Simulation summary

With GGA-PBEsol, we obtain for ordered In0.8Ga0.2As (space group R3m, #160) an elastic constant C44 of 24.24 GPa.

With CHGNet 0.3.0 (machine-learned potential), we obtain for ferroelectric LiNbO3 (space group R3c) an elastic constant C44 of 43.03 GPa, a Poisson's ratio (Hill) of 0.297, a longitudinal acoustic velocity (polycrystalline average) of 5.833 km s⁻¹, an aggregate shear-wave velocity V_S of 3.131 km s⁻¹ and an elastic-constant Debye temperature T_D of 465.8 K. As measured, LiNbO3 (R3c) has a C44 of 59.5 GPa (trigonal ferroelectric, point group 3m, single crystal, 298 K, impedance spectroscopy resonance), a Poisson's ratio of 0.25, a longitudinal speed of sound of 6570 m/s, a transverse speed of sound of 3600 m/s, or 3.6 km/s (single crystal, quasi-shear wave, about 5 deg from Z axis in Y-Z plane) and a Debye temperature of 503 K (diffraction, niobium-rich crystal, X-ray Debye-Waller factor).

With PET-OMat-S (machine-learned potential), we obtain for NiRuHf2 (space group P4/mmm, #123) an elastic constant C44 of 58.58 GPa.

With SevenNet-l3i5 (machine-learned potential), we obtain for RuMgN2 (space group R3m, #160) an elastic constant C44 of 14.50 GPa, a Poisson's ratio (Hill) of 0.424, a longitudinal acoustic velocity (polycrystalline average) of 5.834 km s⁻¹, an aggregate shear-wave velocity V_S of 2.114 km s⁻¹ and an elastic-constant Debye temperature T_D of 306.4 K.

Calculations on calcium dihydride (CaH2) (space group P4_2/mnm, #136) with GGA-PBE yield an elastic constant C44 of 22.07 GPa and a Poisson's ratio (Hill) of 0.347.

With PET-OMat-S (machine-learned potential), we obtain for Ni2Pd (space group P-3m1, #164) an elastic constant C44 of 71.10 GPa.

With MACE-MPA-0 (machine-learned potential), we obtain for Mg3H2Cl4 (space group I4/mmm, #139) an elastic constant C44 of 8.37 GPa.

With MACE-MPA-0 (machine-learned potential), we obtain for TiAl2BaO6 (space group R-3, #148) an elastic constant C44 of 17.28 GPa, a largest normal-mode wavenumber at the simulation cell's Brillouin-zone center of 630.1 cm-1, a Poisson's ratio (Hill) of 0.317, a longitudinal acoustic velocity (polycrystalline average) of 6.370 km s⁻¹, an aggregate shear-wave velocity V_S of 3.295 km s⁻¹ and an elastic-constant Debye temperature T_D of 456.0 K.

With PET-MAD-S 1.6 (machine-learned potential), we obtain for PbSiGe2 (space group R3m, #160) an elastic constant C44 of 25.75 GPa.

With PET-MAD-S 1.6 (machine-learned potential), we obtain for Sn2CuAu (space group P-3m1, #164) an elastic constant C44 of 31.14 GPa.

With GGA-PBEsol, we obtain for Ge4Te3Se (space group R3m) an elastic constant C44 of 42.84 GPa, a largest normal-mode wavenumber at the simulation cell's Brillouin-zone center of 155.3 cm-1, an E_mix (ref. GeTe and GeSe, both R3m) of 13.40 meV/atom, a Poisson's ratio (Hill) of 0.210, a longitudinal acoustic velocity (polycrystalline average) of 3.734 km s⁻¹ and an aggregate shear-wave velocity V_S of 2.263 km s⁻¹.

With PET-MAD-S 1.6+D3(BJ) (machine-learned potential), we obtain for MgSbSe3 (space group R-3) an elastic constant C44 of 14.13 GPa and a Poisson's ratio (Hill) of 0.240.